{"compound": "D022 Al3Ti", "space_group": "#139", "method": "a learned potential, Reuss's bound at 300 K, on a structure that the potential relaxed and DFT didn't", "MLFF Reuss bound on the bulk modulus at T = 300 K [GPa]": 103.8, "expt.": "bulk modulus 97 GPa (ultrasonic pulse echo)"}
{"compound": "Ti5N2", "space_group": "#15", "method": "a learned potential, Reuss's bound at 300 K, on a structure that the potential relaxed and DFT didn't", "MLFF Reuss bound on the bulk modulus at T = 300 K [GPa]": 173.8}
{"compound": "ordered TiGe0.75Si0.25", "space_group": "#11", "method": "a learned potential, Reuss's bound at 300 K, on a structure that the potential relaxed and DFT didn't", "MLFF Reuss bound on the bulk modulus at T = 300 K [GPa]": 130.3}